ZnPdO2 (Pmna, orthorhombic) ((010) in-plane biaxial strain of -2%) was studied in HSE06@PBE, where its theoretical energy gap equals 2.69 eV.

NiCoCu4Al6 (P2/m, monoclinic) was studied in GGA-PBEsol, where its theoretical energy gap equals 0.00 eV.

MoSn2S6 (R-3, rhombohedral) was studied in rev-vdW-DF2, where its theoretical energy gap equals 0.00 eV.

SrAu2 (P6/mmm, hexagonal) ((0001) in-plane biaxial strain of -0.5%) was studied in GGA-PBE, where its theoretical energy gap equals 0.00 eV.

Within HSE, PbTiO3 (Amm2) is found to have a theoretical energy gap of 3.29 eV.

MgGeN2 (P3m1) (+3% uniaxial strain along [0001], other dimensions held) was studied in GW (G0W0 from PBE), where its theoretical energy gap equals 1.19 eV. Measurements on MgGeN2 (Pna21) find a band gap of 4.28 eV (film, optical transmittance).

Sc3GaAl2N6 (Cm, monoclinic) (shear strain of +1.12% between the [100] and [001] directions) was studied in GGA-PBE, where its theoretical energy gap equals 2.60 eV.

Hf2S3O (P2_1, monoclinic) was studied in HSE06@PBE, where its theoretical energy gap equals 2.29 eV.

Within r²SCAN, CsGeCl3 (Pm-3m, cubic) (keeping the CsGeBr3 lattice) is found to have a theoretical energy gap of 1.68 eV.

cubic SbNa3 was studied in PBE+D3(BJ), where its theoretical energy gap equals 0.68 eV. When SbNa3 (hexagonal, Na3As type, P63/mmc) is measured, the band gap is 1.1 eV (n-type).

Mg2ZnO3 (P-3m1, trigonal) ((0001) in-plane biaxial strain of -2.4%) was studied in GGA-PBEsol, where its theoretical energy gap equals 3.20 eV.

ZrPbSi2O8 (Pmmm, orthorhombic) (pressure: 10 GPa) was studied in HSE, where its theoretical energy gap equals 2.17 eV.

Within PBE+D3(BJ), ordered Ga0.6In0.4P0.2As0.8 (R3m, rhombohedral) (remark: doubtful: the cell isn't fully relaxed) is found to have a theoretical energy gap of 0.00 eV.

Within HSEsol, Pb3Sn2ZnTe6 (P4mm, tetragonal) (remark: doubtful: so small a gap may close between the k-points) is found to have a theoretical energy gap of 0.02 eV.

Within WC, InAl2P3 (P3m1, trigonal) is found to have a theoretical energy gap of 1.17 eV.

Ga2PBr (R3m) was studied in r²SCAN, where its theoretical energy gap equals 1.41 eV.

Within PBE0, YCuTe2 (P3m1, trigonal) ((10-10) in-plane biaxial strain of +2.4%) is found to have a theoretical energy gap of 1.71 eV. As measured, unstrained YCuTe2 (low-temperature trigonal, P-3m1) has a band gap of 0.6 eV (ceramic).

TaWCo6 (P-6m2, hexagonal) (+2.4% strain along the [11-20] axis, no transverse cell relaxation) was studied in GGA-PBE, where its theoretical energy gap equals 0.00 eV.

Within GLLB-SC, KScSn2O6 (Amm2, orthorhombic) is found to have a theoretical energy gap of 3.43 eV.

2H-YCuO2 (P63/mmc) (at 6 GPa) was studied in GW (G0W0 from PBE), where its theoretical energy gap equals 3.74 eV. In experiments on YCuO2 (phase not stated) at ambient pressure, the optical gap is 3.5 eV.

LiLaCdP2 (Pmmm, orthorhombic) was studied in GGA-PBE, where its theoretical energy gap equals 0.00 eV.

CoAuGeSi (Pmn2_1, orthorhombic) ((010) in-plane biaxial strain of -3.6%, no out-of-plane cell relaxation) was studied in GGA-PBE, where its theoretical energy gap equals 0.00 eV.

trigonal Se (P3_221, trigonal) (+1.6% [11-20] uniaxial strain) was studied in GGA-PBEsol, where its theoretical energy gap equals 0.46 eV. Experiment gives unstrained Se (P3121) a band gap of 1.8 eV (0 K).

Sr2FeBiO6 (Fm-3m, cubic) was studied in r²SCAN (remark: not the ground state), where its theoretical energy gap equals 0.00 eV.

Within GGA-PBE, ScTaO4 (P-4m2, tetragonal) is found to have a theoretical energy gap of 2.51 eV.

Within HSE06@PBE, ordered K0.5Na0.5HO (Pm, monoclinic) is found to have a theoretical energy gap of 4.65 eV.

Within GGA-PBEsol, Li3AlH6 (R-3) (+2% uniaxial strain along [0001]) is found to have a theoretical energy gap of 3.25 eV.

Within GGA-PBEsol, HfMoTi2O8 (C222, orthorhombic) is found to have a theoretical energy gap of 0.00 eV.

Within GLLB-SC, GeHf3O8 (C2, monoclinic) is found to have a theoretical energy gap of 8.78 eV.

Within GGA-PBEsol, TaMoS4 (P-3m1) is found to have a theoretical energy gap of 0.00 eV.

Within r2SCAN+D3(BJ), ordered Ge0.5Si0.5O2 (C2/m, monoclinic) (pressure: 3 GPa) is found to have a theoretical energy gap of 3.88 eV.

Within GW (G0W0 from PBE), ordered Al0.5Sc0.25In0.25N (P2/m, monoclinic) is found to have a theoretical energy gap of 3.06 eV.